tetragonal SRO [I4/mcm], under biaxial strain of -2.4% in the (100) plane, other dimensions fixed
functional: PBE
average DOS within approximately ±0.2 eV of the Fermi level: 0.484 states/eV per atom
degree of spin polarisation around EF: -23.06 %
largest single-site spin moment (m_max): 0.901 μB
energy difference ΔE with respect to the unstrained lattice: 19.15 meV per atom
mean biaxial stress (tension positive): -10.59 GPa
experiment: unstrained SrRuO3 (perovskite, Pnma): ordered moment 1.4 μB (for Ru, neutron diffraction)

BiAlO3 [R3m]
functional: PBE
a-axis length: 5.421 angstrom
unit-cell parameter c: 6.803 angstrom
ρ: 8.171 g cm⁻³
mean distance to the closest neighbouring atom: 1.958 angstrom
smallest first-neighbour distance of aluminum: 1.878 angstrom
longest Al–neighbour distance in the first coordination sphere: 2.002 angstrom
experiment: BiAlO3 (perovskite, R3c): density 8.201 g/cm³ (from unit-cell volume)

CsCl-type ruthenium monosilicide [Pm-3m]
functional: r2SCAN
remark: without LO-TO splitting
ω_max(Γ): 237 cm⁻¹

TiMo [Cmmm]
functional: SCAN
average DOS within approximately ±0.2 eV of the Fermi level: 1.147 states/eV per atom
average Fermi velocity: 4.493 10⁵ m/s

cadmium chloride, isolated sheet
functional: r2SCAN
CBM depth below vacuum: 3.70 eV

SiO2 [Ama2], -2% biaxial strain in the (100) plane
functional: HSE06@PBE
computed smallest valence-to-conduction band gap at the same k-point: 7.583 eV
experiment: unstrained SiO2 (P42/mnm): optical gap 8.75 eV (single crystal, 290 K, optical absorption threshold)

RuFe3C4 [R3], (11-20) biaxial strain, ε = -1.5%
functional: GLLB-SC
remark: doubtful: the k-points may have missed a band edge, or a crossing of bands
directionally averaged hole effective mass (harmonic mean): 2.044 m0

Hf2ZrTi3N6 [Cm], (001) biaxial strain, ε = -1%
functional: MACE-MPA-0 (machine-learned potential)
energy difference ΔE with respect to the unstrained lattice: 3.060 meV per atom
mean biaxial stress (tension positive): -4.505 GPa

Sr3HfTiO7 [I4mm], (110) biaxial strain, ε = -1%
functional: r2SCAN
V/N: 13.7 Å³ per atom

CaZrO2I2 [P4mm]
functional: HSE06@PBE
computed smallest valence-to-conduction band gap at the same k-point: 3.583 eV

RuNi2Si [Fm-3m], on the lattice of RuNi2Ge
functional: PBE
average DOS within approximately ±0.2 eV of the Fermi level: 1.295 states/eV per atom
average Fermi velocity: 1.667 10⁵ m/s
largest single-site spin moment (m_max): 0.000 μB

CuIn5Se8 [P-42m]
functional: PBEsol
E_f: -0.47 eV per atom

RhCuAl2 [P4/mmm]
functional: PBEsol
E_f: -0.65 eV per atom

AuInSn [P3m1]
functional: PBE
V/N: 25.0 Å³ per atom

CaF2-type nickel disilicide
functional: PBEsol
ρ: 4.843 g cm⁻³
mean distance to the closest neighbouring atom: 2.339 angstrom
a-axis length: 5.401 angstrom
Ni-site bond length averaged over the 8 nearest neighbours: 2.339 angstrom
experiment: density 4.84 g/cm³ (C1 (CaF2 type)), a = 5.406 Å (cubic Fm-3m, diffraction)

AgCuAl2 [R3m], (11-20) biaxial strain, ε = +1%
functional: PBE
remark: doubtful
average Fermi velocity: 8.125 10⁵ m/s